Simulation summary

PBE0 gives 1T-hafnium(IV) selenide [P-3m1, #164] (biaxially strained by -3% in the (0001) plane, cell otherwise fixed) (remark: doubtful: the step to a band edge, which was taken from another method's bands, may not hold here) a calculated minimum direct band gap of 2.359 eV. When unstrained HfSe2 (1T, P-3m1) is measured, the smallest direct gap is 2.02 eV (reflectivity).

vdW-DF predicts that cubic caesium silver antimony chloride has a calculated minimum direct band gap of 2.441 eV.

r2SCAN0 gives rutile titanium(IV) oxide (biaxially strained by +2.4% in the (100) plane, cell otherwise fixed) a calculated minimum direct band gap of 4.288 eV. In the lab, unstrained TiO2 (rutile, P42/mnm) shows a smallest direct gap of 3.2 eV.

r2SCAN predicts that MgCdSn<sub>2</sub>O<sub>4</sub> [Pm, #6] has a calculated minimum direct band gap of 1.434 eV.

LDA gives GeSi<sub>7</sub> [Amm2, #38] (at p = 6 GPa) a calculated minimum direct band gap of 0.485 eV.

PBE predicts that monoclinic barium bismuth oxide [C2/m, #12] (biaxially strained by +2% in the (100) plane) (remark: doubtful: the gap is so narrow that the bands may be crossed or inverted) has a calculated minimum direct band gap of 0.787 eV.

PBE0@PBE predicts that Y<sub>2</sub>InGaO<sub>6</sub> [P-6m2, #187] has a calculated minimum direct band gap of 4.702 eV.

HSE06 gives cubic SrTiO3 [Pm-3m] a calculated minimum direct band gap of 3.708 eV. Experiment gives SrTiO3 (Pm-3m) a smallest direct gap of 3.75 eV (cubic perovskite).

HSE06@PBE predicts that Mg<sub>4</sub>PbSiO<sub>8</sub> [F-43m, #216] (biaxially strained by +1% in the (111) plane) has a calculated minimum direct band gap of 3.317 eV.

optB88-vdW predicts that CaPbF<sub>4</sub> [P4/nmm, #129] has a calculated minimum direct band gap of 4.327 eV.

PBE predicts that Pb<sub>2</sub>MgF<sub>6</sub> [P-3m1, #164] has a calculated minimum direct band gap of 4.813 eV.

HSE06@PBE gives cubic caesium lead bromide a calculated minimum direct band gap of 2.256 eV.

HSE06@PBE predicts that GaAlSb<sub>2</sub> [R3m, #160] has a calculated minimum direct band gap of 0.889 eV.

GW (G0W0 from PBE) gives orthorhombic stannous selenide [Pnma, #62] (biaxially strained by -2.4% in the (100) plane) a calculated minimum direct band gap of 0.722 eV. In the lab, unstrained SnSe (orthorhombic (GeS-type, Pnma)) shows a smallest direct gap of 1.07 eV (single crystal, 20 K, photoreflectance).

HSE06 gives GeSn<sub>5</sub>N<sub>8</sub> [I-4, #82] a calculated minimum direct band gap of 1.266 eV.

PBE gives SSeTeZn$_{3}$ [P3m1, No. 156] (biaxial ε$_{∥}$ = -1.5%, (0001) plane) a calculated minimum direct band gap of 0.261 eV.

HSE06 predicts that aluminum orthotantalate [Cmmm, #65] (at p = 6 GPa) has a calculated minimum direct band gap of 3.423 eV.

HSE06 predicts that SrZrO3 [P63/mmc] has a calculated minimum direct band gap of 4.944 eV.

HSE06@PBE predicts that SnGeN<sub>2</sub> [Ima2, #46] has a calculated minimum direct band gap of 2.043 eV.

GW (G0W0 from PBE) gives InAl<sub>2</sub>P<sub>3</sub> [P3m1, #156] a calculated minimum direct band gap of 2.428 eV.

r2SCAN predicts that a freestanding sheet of CdHgBr<sub>4</sub> (+3.2% in-plane uniaxial strain perpendicular to the shortest lattice vector) has a calculated minimum direct band gap of 2.619 eV.

HSE06@PBE gives KNaSbNbO<sub>6</sub> [F-43m, #216] (biaxially strained by +3% in the (110) plane) a calculated minimum direct band gap of 3.611 eV.

PBE gives a freestanding sheet of W<sub>2</sub>SSe<sub>3</sub> a calculated minimum direct band gap of 1.596 eV.

HSE06@PBE gives InAlN<sub>2</sub> [I-42d, #122] a calculated minimum direct band gap of 2.509 eV. When Al0.5In0.5N (alloy, wurtzite, P63mc) is measured, the optical gap is 2.56 eV (film, sputtered on sapphire, degenerate n-type 10^20-10^21 cm-3, Burstein-Moss shifted).